Simulation summary

SevenNet-l3i5 (machine-learned potential) predicts that Ag$_3$Bi$_2$SbTe$_6$ (P-3m1, No. 164) has a polycrystalline shear modulus in the Voigt-Reuss-Hill approximation of 16.98 GPa, a Young's modulus (Voigt–Reuss–Hill average) of 45.52 GPa, an elastic modulus C$_{11}$ of 72.43 GPa, an elastic modulus C$_{12}$ of 34.72 GPa, an elastic modulus C$_{13}$ of 37.98 GPa and an elastic modulus C$_{33}$ of 61.57 GPa.
DFT (PBEsol) predicts that YNbO$_4$ (yttrium orthoniobate) (P-4m2, No. 115) (remark: doubtful) has an electron effective mass of 0.61 m_e.
PET-OMat-S (machine-learned potential) gives B8 iron monoxide (uniaxial strain ∥ [11-20]: +3%) (remark: doubtful: it relaxed to a cell whose proportions differ from the given one's by over 8%) a volume per atom of 10.9 A^3/atom. Experimentally, unstrained FeO (R-3m) has a volume of 10.07 Å³/atom (8 K, diffraction).
DFT (PBE) predicts that cubic boron nitride (pressure: 1.5 GPa) has a volume per atom of 5.9 A^3/atom. Measurements on BN (F-43m) at ambient pressure find a volume of 5.91 Å³/atom (diffraction).
SevenNet-0 (machine-learned potential) predicts that CsCl-type MnZn (remark: not the ground state) has a polycrystalline shear modulus in the Voigt-Reuss-Hill approximation of 21.12 GPa, a Young's modulus (Voigt–Reuss–Hill average) of 57.83 GPa, an elastic modulus C$_{11}$ of 85.74 GPa, an elastic modulus C$_{12}$ of 67.29 GPa, an elastic modulus C$_{44}$ of 36.42 GPa and a ν$_H$ of 0.369.
PET-OMAD-S+D3(BJ) (machine-learned potential) gives BiSbI (Cm, No. 8) a lowest optical-branch frequency at the BZ center (negative for an imaginary mode) of 23.80 cm⁻¹.
rSCAN gives VMoN2 (P-3m1) (+2% uniaxial strain along [0001]) a density of electronic states g(E) within roughly 0.2 eV on either side of the Fermi level of 0.488 states/eV per atom and a Fermi velocity averaged over the Fermi surface of 4.916 10⁵ m/s.
LDA (VWN) predicts that Cs$_2$LiBiBr$_6$ (Fm-3m, No. 225) has a hole conductivity effective mass (directional harmonic mean) of 1.439 m_e.
DFT (PBE) gives ordered In$_{0.5}$Al$_{0.5}$N (P3m1, No. 156) (remark: doubtful) a static k value of 11.2.
DFT (PBE) predicts that Ti$_3$Hf$_2$C$_2$N$_3$ (Imm2, No. 44) (+2% biaxial strain in (001), no Poisson relaxation) has a computed bandgap energy of 0.00 eV.
HSE06@PBE predicts that CdZn$_3$S$_2$Te$_2$ (Cmm2, No. 35) has a computed bandgap energy of 1.50 eV.
DFT (r2SCAN) gives low quartz (silicon(IV) oxide) ((0001) plane strained biaxially by -1%) (remark: doubtful: the differences between the cells may be largely numerical noise or rounding) a hole conductivity effective mass (directional harmonic mean) of 3.304 m_e.
DFT (PBEsol) gives CuAu-ordered Ga$_{0.5}$In$_{0.5}$Sb (P-4m2, No. 115) (pressure: 1.5 GPa) (remark: without LO-TO splitting) an ω$_{max}$(Γ) of 210 cm⁻¹.
HSE06@PBE gives BiSeS (C2/m, No. 12) a computed bandgap energy of 1.19 eV.
PET-OMat-S (machine-learned potential) gives Cu$_3$Sb$_2$ (Pn-3m, No. 224) (remark: without LO-TO splitting) an ω$_{max}$(Γ) of 207 cm⁻¹.
SevenNet-0 (machine-learned potential) predicts that Ti$_2$N$_2$O (Cmc2$_1$, No. 36) (uniaxial strain ∥ [001]: -2%) has a volume per atom of 16.3 A^3/atom.